1. CuAlO2 [I4mm], at 8 GPa: PBE+D3(BJ) volume 11.3 Å³ per atom [experimental value: CuAlO2 (R-3m) at ambient pressure: volume = 10.04 Å³/atom (diffraction)]